[r2SCAN] ZrB (R3̄m, no. 166): net spin moment = 0.00 μB per atom
[the study of adsorption in HSE06 (starting from r2SCAN's structures)] HfGe₂O₆(101) surface (P4₂/mnm, no. 136): energy of adsorption of H₂O from the Heyd–Scuseria–Ernzerhof (HSE06) functional = -0.60 eV
[r2SCAN] GaAl4Sb5 (Imm2): volume per atom = 29.3 Å3/atom
[r2SCANh] CuNiPdO₄ (Imma, no. 74): formation energy from the elements = -0.83 eV per atom
[RPBE] ErNiP(101̄4) surface (P6₃/mmc, no. 194): N adsorption energy (RPBE) = -0.93 eV
[r2SCAN+U] NaMoO₃ (P2₁/c, no. 14): G = 91 GPa, E = 222 GPa
[r2SCAN] zinc-blende GaBi(110) surface (F4̄3m, no. 216): E_vac − EF = 4.15 eV
[r2SCANh] BiIn8Ga16Al7O48 (C2): calculated band gap with SOC = 2.61 eV, density = 5.94 g/cm3
[r2SCAN] YCu₃AgBe (R3m, no. 160): G = 57 GPa, E = 148 GPa
[r2SCAN+rVV10] LaZrRh (I4/mmm, no. 139): bulk modulus B = 89 GPa
[r2SCAN+rVV10] MoSe₇F₄₈(112̄3) surface (R3̄, no. 148): γ_surf = 0.13 J/m^2
[r2SCAN+rVV10] Cu₂GeSeS₂(011) surface (Imm2, no. 44): γ_surf = 0.57 J/m^2
[r2SCAN+rVV10] PtICl(110) surface (P1̄, no. 2): γ_surf = 0.16 J/m^2
[r2SCAN] TaAlB (Cmcm, no. 63): volume per atom = 12.4 Å3/atom
[HSE06] Ba₂ZnS₃ (Pnma, no. 62): calculated minimum direct band gap = 2.99 eV; vs experiment: band gap 3.18 eV (powder, optical absorption spectrum)
[HSE06] Mg₆Se₅S (C2/m, no. 12): calculated energy band gap = 2.79 eV